DFT results

| formula | space group | system | theory | remark | result | experiment |
|---|---|---|---|---|---|---|
| Co10NiIr | P3m1 | - | PET-OMat-S (machine-learned potential) | - | C44 82.87 GPa; Voigt-Reuss-Hill Poisson ratio ν_VRH 0.259; speed of sound (longitudinal, polycrystalline) 5.452 km s⁻¹; transverse elastic wave velocity in the polycrystal 3.107 km s⁻¹; θ_D^el 458.3 K | - |
| WCuBa2O6 | Fm-3m | - | DFT-PBEsol | - | mean atomic volume 13.2 Å³/atom | WCuBa2O6 (I4/m): volume = 13.37 Å³/atom (diffraction) |
| CrMnAs2 | P-3m1 | - | SevenNet-l3i5 (machine-learned potential) | - | E_f -0.25 eV atom⁻¹ | - |
| zirconium trisulfide | P2_1/m | +2% biaxial strain in the (001) plane | r2SCAN+D3(BJ) | - | maximum distance from S to its first-shell neighbors 2.764 Å; out-of-plane strain normal to (001) -1.191 % | - |
| ordered Zn0.5Cd0.5Se0.75Te0.25 | P3m1 | - | PBE+D3(BJ) | - | hole conductivity effective mass (directional harmonic mean) 0.221 m₀ | - |
| SnHfS4 | Imma | - | SCAN | doubtful: it includes the strain energy of another functional's geometry | E_f -1.06 eV atom⁻¹ | - |
| Pb8Sb4OH2 | I4/mmm | - | DFT-PBEsol | - | mean atomic volume 25.7 Å³/atom | - |
| BAlP2 | P3m1 | - | GW (G₀W₀@PBE) | - | calculated VBM–CBM gap 1.10 eV | - |